Calculated properties

Within r2SCAN, AgLaO$_7$Ta$_2$ (space group Imma) is found to have a shear modulus μ of 99 GPa and an E of 250 GPa.

Within r2SCAN+rVV10, the (1 0 0) facet of PbPt$_2$SnTi$_2$ (space group P$\bar{4}$m2) (remark: may be polar) is found to have a surface energy of 1.92 J/m².

Ge$_{18}$Mg$_{24}$Sr$_5$ (space group Cmmm) was studied in r2SCAN, where its shear modulus μ equals 40 GPa and its E equals 96 GPa.

NiPd$_5$Pt$_2$ (space group P4/mmm) was studied in r2SCAN, where its site magnetic moment (max.) equals 1.11 μB, its saturation magnetisation μ_0M_s equals 0.37 T, its spin polarization ratio at the Fermi energy (absolute value) equals 62 % and its lowest energy among non-FM spin configurations, referenced to FM equals 31 meV per magnetic atom.

Within r2SCAN, GaLa$_4$RuTe$_2$ (space group R$\bar{3}$m) is found to have a D$_{calc}$ of 6.44 g/cm³, an E$_{hull}$ (compound itself excluded from the hull) of 161 meV per atom, a cohesive energy of 4.73 eV per atom and a D(E$_F$) of 0.32 per eV per atom.

CeCoGa (space group C2/m) was studied in PBEsol, where its magnetic moment equals 0.00 μ_B/atom.

Within r2SCAN, orthorhombic trizirconium tetranitride is found to have a volume of 11.8 Å³ per atom. As measured, Zr3N4 (I-43d) has a volume of 10.94 Å³/atom (diffraction).

The (021) surface of LaNiGa7 (space group Cmcm) (no spin) was studied in r2SCAN, where its surface energy equals 0.86 J/m².